HSE06 run on VPt4Pd2 in C2/m, (1 1 0) surface plane, 3.5 Å film finished: calculated energy band gap = 0.00 eV
r2SCAN run on Mg5Y, (101) film, about 13 Å thick ({301} on the underlying tetragonal axes) finished: DOS within ~0.2 eV of E_F = 0.688 states/eV per atom
PET-MAD-S 1.6+D3(BJ) (machine-learned potential) run on Zr2Sn3S5Se5 in P3m1, neutral Zr vacancy (next to 6 S), 45-atom cell, from the pure elements finished: defect formation enthalpy ΔH_f = 9.36 eV
r2SCAN run on Pd13Te3 in Fd-3m finished: a = 12.79 Å [measured: a = 12.668 Å (diffraction)]
PBEsol run on W4Mo5 in I4/mmm, vanadium incorporated on the W sublattice, 25% V finished: DOS within ~0.4 eV of E_F = 0.531 states/eV per atom
DSH run on NaLiBe2P2 in P-3m1 finished: calculated width of the largest electronic gap close to E_F = 2.492 eV, calculated HOMO-LUMO gap = 2.492 eV
vdW-DF2 run on M-type gadolinium tantalate in C2/c, P incorporated on the O sublattice (3-fold site), 1 in 16 finished: cell spin magnetic moment = 29 μ_B, largest atomic spin magnetic moment = 6.795 μ_B
PBEsol run on V2W3N5 in Cm, Cr incorporated on the W sublattice (site 2 of 3), 1 in 9 finished: DOS within ~0.4 eV of E_F = 0.488 states/eV per atom, spin polarisation near the Fermi level = 4.15 %, cell spin magnetic moment = 1.79 μ_B, largest atomic spin magnetic moment = 1.408 μ_B
LDA run on Sc5Sb4Se in Immm, (0 1 0) surface plane, 8.6 Å film finished: vacuum work function = 4.18 eV
r2SCAN run on TeAsCl, ultrathin sheet (remark: doubtful) finished: ionization potential = 5.50 eV
LDA run on Ir2Co2PbGeO12 in P31m (remark: doubtful: it includes the strain energy of another functional's geometry) finished: IrCoPbO6–IrCoGeO6 mixing energy (P-31m endmembers as reference) = -7.638 meV per atom
r2SCAN run on K2SeSO8 in P1 finished: G_VRH = 10.36 GPa, Young's modulus E in the Hill approximation = 26.46 GPa, KSO4–KSeO4 mixing energy (P-1 endmembers as reference) = 2.782 meV per atom, ν_VRH = 0.277, polycrystalline longitudinal sound velocity = 3.502 km/s, transverse sound velocity v_t of the polycrystalline aggregate = 1.946 km/s
r2SCAN+SOC run on Pd4Cu5 in Immm, (0 1 0) surface plane, 8.0 Å film finished: DOS within ~0.2 eV of E_F = 0.583 states/eV per atom
r2SCAN+D3(BJ) run on Mo4Se6TeS in P1 finished: atomic volume = 21.6 Å^3/atom
r2SCAN run on BaNi2Cu3 in Cmcm finished: DOS within ~0.4 eV of E_F = 0.714 states/eV per atom
HSE06 run on BaN6 in P21/m, La substituting for Ba, 1 in 4 (remark: doubtful: it includes the strain energy of another functional's geometry) finished: substitutional energy = 1.61 eV
r2SCAN+D3(BJ) run on ScSb5Se3Te6 in Cm, ultrathin sheet, 2 layers (remark: doubtful) finished: EA = 4.58 eV
r2SCAN run on SrCa5Mg4 in P4/mmm, Zr substituting for Ca (site 2 of 3), 1 in 20 finished: substitutional energy = 1.48 eV
r2SCAN+SOC run on cobalt(II) selenide, As incorporated on the Se sublattice in a sheet, 1 in 18 (remark: doubtful: it includes the strain energy of another functional's geometry) finished: substitutional energy = 0.40 eV
HSE06 run on zinc metasilicate in Pnc2, (0 1 0) surface plane, 7.2 Å film finished: EA = 3.13 eV
r2SCAN run on layered perovskite distrontium ruthenate, K incorporated on the Sr sublattice, 1 in 10 finished: DOS within ~0.4 eV of E_F = 0.476 states/eV per atom
r2SCAN run on Ta7Se12 in C2/m finished: DOS within ~0.4 eV of E_F = 0.458 states/eV per atom
HSE06 run on Cd3SnTe4 in I-42m, Sb substituting for Sn, 1 in 4 (remark: doubtful) finished: calculated width of the largest electronic gap close to E_F = 0.527 eV
HISS run on KNaTeBr6 in P312, (11-20) surface plane, 14.7 Å film finished: calculated energy band gap = 2.47 eV